Calculated properties

Formula	Symmetry	Case	Method	Remark	Result	measured
FeCoPdNi	Pmmm	-	DFT-PBE	doubtful	average Fermi velocity 3.693 10⁵ m/s	-
YAl2InN4	P2/m	-	DFT-PBEsol	-	electron band mass 0.31 m_e	-
W3MoS4Te4	P3m1	+2% (0001) biaxial strain, out-of-plane dimension fixed	rev-vdW-DF2	doubtful	E(ε) − E(0) 10.39 meV atom⁻¹	-
Mn4GaAlB4	C2/m	-	DFT-PBE	-	shortest Ga–neighbor distance in the first coordination shell 2.333 Å; longest Ga bond length in the first coordination shell 2.896 Å	-
NaCl-type InTe	-	-0.5% isotropic strain within the (001) plane	SevenNet-0 (machine-learned potential)	without LO-TO splitting	maximum zone-center phonon frequency (no LO-TO splitting) 56 cm⁻¹	-
rhombohedral Cr2Se3	-	-	SevenNet-l3i5 (machine-learned potential)	-	cell volume per atom 21 Å3/atom	volume = 19.49 Å³/atom (diffraction)
LaZn2	Imma	+1.6% (001) biaxial strain, out-of-plane dimension fixed	DFT-r2SCAN	-	average nearest-neighbour interatomic distance 2.802 Å; shortest La–neighbor distance in the first coordination shell 3.169 Å; longest La bond length in the first coordination shell 3.924 Å	-
W3S4Se2	-	two-dimensional crystal, biaxially strained in plane by +2.4%	HSE06@PBE	doubtful	IP 5.3 eV	-